Computed values

iodine monochloride (P2_1/c) | BLYP (remark: it relaxed far from the starting structure) | formation energy: -0.17 eV per atom [observed: formation enthalpy = -8.4 kcal/mol (298 K)]
CsGdCdSe3 (Cmcm) | LAK | spin moment of Gd: 7.01 μB
hauerite (manganese disulfide) | r2SCANh | calculated band gap: 2.10 eV [observed: band gap = 2.0 eV (approximate value quoted from Zhou et al.)]
sodium trititanate (P2_1/m), r2SCAN-optimized structure | DD-RSH-CAM | calculated band gap: 6.46 eV [observed: optical gap = 3.7 eV (pristine, undoped, UV-vis diffuse reflectance)]